Simulation summary

With r2SCAN meta-GGA, we obtain for La2FeAlO6 (C2/m) (ε_biax = +2% in the (001) plane) a longest La bond length in the first coordination shell of 2.559 Å and an out-of-plane strain ε⊥ for the (001) orientation of -1.251 %. Calculations on Ce2RhGe (P21/m) with DFT (PBEsol) yield a cell volume per atom of 22.2 Å³/atom. With r2SCAN meta-GGA, we obtain for Hf4CO (Pmm2) a mean density of states in a window of roughly ±0.4 eV centred on EF of 0.405 states/eV per atom and a configurational energy (I41md ordering taken as zero) of 9.933 meV per atom. Calculations on carbon dioxide (CO2) (P42/mnm) with optB88-vdW (remark: without LO-TO splitting) yield a highest-frequency Γ mode without LO–TO splitting of 2263 cm⁻¹. Experiment gives CO2 (alpha-CO2 (cubic), Pa-3) a highest zone-centre phonon of 2344 cm⁻¹ (film, 65 K, infrared transmission spectroscopy).